r2SCAN+D3(BJ) gives ordered NbTe0.25S1.75 (space group P3m1) a ρ_calc of 4.892 g/cc, a mean distance to the closest neighbouring atom of 2.496 Å, a length of lattice vector a of 6.805 Å, a unit-cell parameter c of 6.124 Å, a mean Te–neighbor distance (3 nearest neighbors) of 2.791 Å and a mean S–neighbor distance (3 nearest neighbors) of 2.474 Å.
r2SCAN meta-GGA gives ordered Ta1.5Nb0.5W (space group P4/mmm) a D(E) averaged from about 0.2 eV below to about 0.2 eV above E_F of 0.932 states/eV per atom, a Drude plasma energy ħω_p averaged over directions of 6.903 eV, a basal-plane Drude plasma energy ħω_p of 7.597 eV, an intraband plasma frequency ω_p (E ∥ c) of 5.245 eV, a direction-averaged resistivity scaling figure of merit (ρ_0λ) of 6.406 10⁻¹⁶ Ω m² and a basal-plane resistivity scaling figure of merit (ρ_0λ) of 5.224 10⁻¹⁶ Ω m².
r2SCAN+D3(BJ)-ATM predicts that CsIrO2 (space group P-3m1) has an enthalpy of formation of -0.87 eV atom⁻¹.
MACE-MPA-0 (machine-learned potential) predicts that IrPdCuAl (space group F-43m) has a longitudinal wave speed c_L in a polycrystal of 4.836 km s⁻¹, a S-wave velocity of the polycrystalline material of 2.315 km s⁻¹ and an elastic Debye temperature θ_D of 324.3 K.
LAK gives rutile molybdenum dioxide (space group P4_2/mnm) a calculated VBM–CBM gap of 0.00 eV.
r2SCAN+SOC gives BaZn2AgSi (space group I4mm) a D(E) averaged from about 0.2 eV below to about 0.2 eV above E_F of 0.370 states/eV per atom.
r2SCAN meta-GGA gives GaAlPSb (space group Pmc2_1) a softest optical mode frequency at q = 0 (negative if unstable) of 57.55 1/cm.
r2SCAN meta-GGA predicts that magnesium germanium nitride (MgGeN2) (space group R3m) (ε_biax = +3% in the (10-10) plane) has a calculated lowest direct bandgap of 0.347 eV. In the lab, MgGeN2 (Pna21) shows a band gap of 4.28 eV (film, optical transmittance).